## WRuRhPt [No. 47]
r2SCAN meta-GGA results
electron-phonon coupling constant λ: 0.601
electrons' mean free path at 300 K: 4.471 nm

## FeGa2 [No. 225]
HSE06 hybrid DFT results
remark: not the ground state; doubtful
transverse speed of sound in a polycrystal: 2.412 km/s
elastic Debye temperature: 328.8 K

## KTaN2 [No. 122]
GGA-PBEsol results
static permittivity: 12.0

## La3CdAl3Ge2 [No. 189]
PET-MAD-S 1.6 (machine-learned potential) results
energy of formation: -0.61 eV per atom

## γ-TiCu [No. 129], biaxially strained by +1.2% in the (100) plane
PET-OMAD-S (machine-learned potential) results
volume: 13.9 Å³ per atom
experiment: unstrained TiCu (P4/nmm): volume = 14.22 Å³/atom (diffraction)

## CaSc2Pd3 [No. 123]
HSE06 hybrid DFT results
computed band gap: 0.00 eV

## YPbO2Cl [No. 107]
r2SCAN meta-GGA results
energy of formation: -2.57 eV per atom

## scheelite-type HfSiO4 [I41/a], +2.4% biaxial strain in the (110) plane
OFR2 results
volume: 9.9 Å³ per atom
experiment: unstrained HfSiO4 (I41/amd): volume = 10.73 Å³/atom (diffraction)

## BaCa2Y [No. 123]
HSE06 hybrid DFT results
lowest optical phonon at the zone centre (negative if imaginary): 54.39 cm⁻¹

## Cd4Zn2Se2TeS3 [No. 1]
GGA-PBEsol results
hole mass (harmonic mean over directions): 0.253 m_e
shear modulus (Hill average): 19.44 GPa
Young's modulus (Hill average): 52.47 GPa
highest zone-centre vibration of the computed cell: 307.4 cm⁻¹
energy of mixing from Cd2ZnSeTe2 and Cd2ZnSeS2 in the Cmc21 structure: 10.41 meV/atom
Poisson's ratio (Hill average): 0.349

## Ga6PAs5 [No. 21]
GFN1-xTB (tight binding) results
volume: 23.8 Å³ per atom

## SrMgMnPt2 [No. 119]
r2SCAN+rVV10 results
remark: not the ground state; doubtful: it includes the strain energy of another functional's geometry
energy of formation: -0.76 eV per atom

## LaFe2Ge2 [No. 139]
HSE06 hybrid DFT results
density of states within about 0.2 eV of the Fermi level: 0.310 states/eV per atom

## La2TiTe [No. 166], lattice fixed to that of La2IrTe
HSE06 hybrid DFT results
computed band gap: 0.00 eV

## GdFe2 [No. 216]
LDA (VWN) results
density of states within about 0.2 eV of the Fermi level: 1.051 states/eV per atom
spin polarisation near the Fermi level: -9.05 %
largest spin moment on one atom: 7.125 μB

## ScAsO4 [No. 60]
evGW@r2SCAN results
computed band gap: 7.22 eV